Computed values

## Mg₆S₃SeTe₂ [Cm]
PET-OMat-S (machine-learned potential) results
volume: 27.1 Å^3/atom

## TaVW₂ [Fm3̄m]
DFT (PBEsol) results
E_f: -0.05 eV atom⁻¹

## K4Te3Se [Pm]
HSE06 hybrid DFT results
photon energy at which the absorption coefficient reaches 10 μm⁻¹: 2.316 eV
reflectance R at λ = 589 nm: 25.34 %
n at 589 nm: 3.027
extinction coefficient k at 589 nm: 0.018
n at 193 nm: 2.025
extinction coefficient k at 193 nm: 1.504

## In4Al3Sb7 [R3m], +1.5% biaxial strain in the (0001) plane
MACE-MPA-0 (machine-learned potential) results
strain energy: 4.016 meV/atom
average in-plane normal stress (+ tensile, − compressive): 1.257 GPa

## calcium fluorotitanate (CaTiF₆) [Fm3̄m], same cell size and shape as CaWF₆
r2SCAN meta-GGA results
calculated lowest direct band-gap energy E_dir: 5.221 eV

## CaAl2P2 [P63/mmc]
r2SCAN+D3(BJ) results
me*: 0.34 m_0

## hcp elemental tantalum [P6₃/mmc]
mBEEF results
calculated band-gap energy: 0.00 eV
measured: Ta (phase not stated): band gap 0 eV (a metal, no gap)

## spinel cadmium selenochromite
DFT (PBEsol) results
net magnetic moment μ: 0.86 μB per atom
measured: saturation moment per atom 0.854 μB (spinel)

## MgHg₂Be₂Te₅ [R3m]
PET-OMAD-S (machine-learned potential) results
E_f: -0.28 eV atom⁻¹

## ScZr₂In₃ [Cmmm]
r2SCAN meta-GGA results
volume: 22.0 Å^3/atom

## Hg₃SbI₃ [Pm]
HSE12 results
calculated lowest direct band-gap energy E_dir: 1.207 eV
mh* (harmonic average over directions): 0.157 m_0

## Zr2TiS2Se4 [P-3m1]
rev-vdW-DF2 results
calculated band-gap energy: 0.00 eV

## LiPAsN [I2₁2₁2₁]
r2SCAN meta-GGA results
mh* (harmonic average over directions): 0.346 m_0

## antimony arsenide (SbAs) [Imm2]
rev-vdW-DF2 results
remark: doubtful
DOS near EF (about ±0.4 eV): 0.158 states/eV per atom

## Hf₂Zr₂CrN₅ [Immm], in the ferromagnetic phase
r2SCAN meta-GGA results
net magnetic moment μ: 0.29 μB per atom

## Hg₂Zn₆SeSTe₆ [Cm]
HSE06 hybrid DFT results
remark: doubtful: two programs disagree under PBEsol
a-axis length: 28.26 Å

## GaAlP₂ [C2/m]
r2SCAN meta-GGA results
Voigt–Reuss–Hill shear modulus: 53.14 GPa
VRH Young's modulus: 130.8 GPa
Poisson's ratio from the Hill-averaged bulk and shear moduli: 0.231
hardness (Vickers, empirical estimate): 8.024 GPa
longitudinal sound velocity vl (polycrystalline): 6.902 km/s

## RhSn₂ [I4/mcm], (110) plane strained biaxially by +2%
MACE-MPA-0 (machine-learned potential) results
volume: 20.7 Å^3/atom
measured: unstrained RhSn2 (I4/mcm): volume 19.25 Å³/atom (diffraction)

## FeNiAs [P6̄2m]
PBEsol+SOC results
remark: not the ground state
calculated band-gap energy: 0.00 eV

## InAl₃PAs₃ [Pmm2], -2.4% strain applied along the [001] axis
DFT (PBEsol) results
volume: 23.3 Å^3/atom

## InGa3P4 [P3m1], -3% biaxial strain in the (10-10) plane
GFN1-xTB (tight binding) results
volume: 22.3 Å^3/atom

## BaAl₂ZrO₆ [R32], at 3 GPa
DFT (PBEsol) results
me*: 1.71 m_0

## TaW₄Ru₄ [I4/mmm]
r2SCAN meta-GGA results
elastic modulus C33: 452.5 GPa
elastic modulus C44: 119.3 GPa
Poisson's ratio from the Hill-averaged bulk and shear moduli: 0.333
longitudinal sound velocity vl (polycrystalline): 5.236 km/s
vt (polycrystal): 2.623 km/s
Debye temperature (elastic): 352.3 K

## Sc₄FeCo [P4/mmm]
PET-OMat-S (machine-learned potential) results
volume: 18.9 Å^3/atom